First-principles data

- Bi5SbS3Te6, neutral vacancy on the sulfur sublattice (site 1 of 3) in a sheet, 30-atom cell, from the pure elements: DFT-PBEsol defect formation energy 1.53 eV
- tetragonal CuIn2AsSe2 in No. 119, selenium-site antimony, 1 in 10: SOGGA substitution energy 1.41 eV
- monoclinic TaNb3Co4 in No. 6: r2SCAN+rVV10 density of states within about 0.4 eV of the Fermi level 0.668 states/eV per atom
- chalcopyrite copper aluminum disulfide, aluminum-site nickel, 1 in 8: PBEsol+SOC (remark: doubtful: the moment doesn't fit the electron count, so bands are partly filled on this k-mesh) net spin moment of the cell 2.845 μB, largest spin moment on one atom 1.154 μB, largest orbital moment on one atom, in size 0.110 μB
- YbPd2Si in Pnma: DFT-PBEsol volume 16.9 Å³ per atom [lab value: volume 16.92 Å³/atom (298 K, diffraction)]
- tetragonal LaNiCuAl2(100) surface in No. 129, 8.4 Å film: DFT-r2SCAN surface energy 1.31 J/m²
- monoclinic KH3Cu2S2O10 in No. 12: r2SCAN+D4 largest spin moment on one atom 0.728 μB
- Sr2BiSbO6 in R3: PBEsol+D3(BJ) volume 15.4 Å³ per atom